DFT results

According to HSE06@PBE, magnesium silicon nitride (space group R3m, #160) (under biaxial strain of +1.5% in the (0001) plane) has a theoretical E_gap of 2.66 eV. Measurements on unstrained MgSiN2 (Pna21) find a band gap of 5.6 eV (X-ray emission and absorption).

At the DFT-PBEsol level, WZn6TeN8 (space group Pm, #6) (-2.4% [001] uniaxial strain) shows a theoretical E_gap of 1.14 eV.

At the DFT-PBEsol level, In2Ga2SbBi3 (space group Pm, #6) (biaxially strained by -3.6% in the (001) plane, cell otherwise fixed) shows a theoretical E_gap of 0.00 eV.

According to HSEsol, a freestanding sheet of GaAuSSe has a theoretical E_gap of 0.00 eV.

According to HSE06@PBE, SnSiO4 (space group Cc, #9) has a theoretical E_gap of 4.80 eV.

At the PBE0@PBE level, yttrium(III) oxide (space group R-3c, #167) (under biaxial strain of -1.6% in the (11-20) plane) shows a theoretical E_gap of 6.81 eV. Measurements on unstrained Y2O3 (Ia-3) find a band gap of 5.6 eV (approximate).

According to DFT-HSE06, PbSiP2 (space group P3m1) (at 8 GPa) has a theoretical E_gap of 0.00 eV.

According to HSE06@PBE, NbTaAg2O6 (space group R-3, #148) has a theoretical E_gap of 3.43 eV.

At the RPBE level, GeSi3 (space group Cm) shows a theoretical E_gap of 0.41 eV.

According to HSE06@PBE, In4GaAlN6 (space group P3m1) (+2% uniaxial strain along [11-20]) has a theoretical E_gap of 1.29 eV.

According to DFT-PBE, MnCa6N5 (space group P63/mcm, #193) (collinear AFM, moments changing sign from one (0001) plane to the next) has a theoretical E_gap of 0.90 eV.

At the HSE06@PBE level, a freestanding sheet of indium monobromide shows a theoretical E_gap of 2.94 eV.

According to SCAN, B2NP (space group P3m1, #156) has a theoretical E_gap of 0.51 eV.

At the DFT-PBE level, Sn3ZnO4 (space group P4mm, #99) shows a theoretical E_gap of 1.12 eV.

According to revTPSS, InAl3As4 (space group Cm) (-1% uniaxial strain along [001]) has a theoretical E_gap of 1.35 eV.

According to DFT-r2SCAN, CrB-type calcium monosilicide has a theoretical E_gap of 0.00 eV.

At the PBE0 level, GeSiN2O (space group Cm, #8) (under biaxial strain of -3.6% in the (001) plane) shows a theoretical E_gap of 6.53 eV.

According to DFT-PBEsol, PbHfSi3O9 (space group P-6c2) has a theoretical E_gap of 3.72 eV.

At the DFT-HSE06 level, IrTiBr6 (space group C2/c, #15) shows a theoretical E_gap of 2.03 eV.

At the DFT-r2SCAN level, CsCl-type rubidium bromide shows a theoretical E_gap of 4.82 eV. In the lab, RbBr (rock salt, Fm-3m) shows a band gap of 7.2 eV (mostly low-temperature values).

According to r²SCAN+rVV10, PbSe (space group F-43m) has a theoretical E_gap of 0.68 eV. Experiment gives PbSe (phase not stated) a band gap of 0.27 eV (bulk).

According to GLLB-SC, cubic caesium silver bismuth chloride (under biaxial strain of -1.2% in the (111) plane) has a theoretical E_gap of 3.23 eV. In the lab, unstrained Cs2AgBiCl6 (Fm-3m) shows a band gap of 2.5 eV (single crystal, diffuse reflectance).

According to DFT-HSE06, ScAgSe2 (space group P212121) has a theoretical E_gap of 1.70 eV.

According to DFT-PBEsol, Sn3Ag2Au (space group Fmm2, #42) (-2% [100] uniaxial strain) has a theoretical E_gap of 0.00 eV.

At the DFT-HSE06 level, Al2YN3 (space group P21/m, #11) (in the YSc2N3 lattice) shows a theoretical E_gap of 3.08 eV.

At the DFT-r2SCAN level, CdSiAs2 (space group Aem2) shows a theoretical E_gap of 0.00 eV. Experiment gives CdSiAs2 (chalcopyrite, I-42d) a band gap of 1.52 eV (300 K, direct, undoped).

At the PBE+SOC level, C15 Bi2Rb shows a theoretical E_gap of 0.00 eV. Experimentally, it has a band gap of 0 eV (a metal, no gap).

According to DFT-HSE06, a freestanding sheet of VTaPtS6 has a theoretical E_gap of 0.00 eV.

According to GW (G₀W₀@PBE), HfZr2TiO8 (space group C222) (-3% biaxial strain in the (001) plane, other dimensions held) has a theoretical E_gap of 4.91 eV.

According to DFT-PBE, Al2Mg3O6 (space group R3m, #160) has a theoretical E_gap of 3.71 eV.

According to DFT-PBEsol, a freestanding sheet of CuCa2O2Br2 has a theoretical E_gap of 0.00 eV.

According to DFT-PBEsol, Ni2TiSrSb2 (space group R3m, #160) has a theoretical E_gap of 0.00 eV.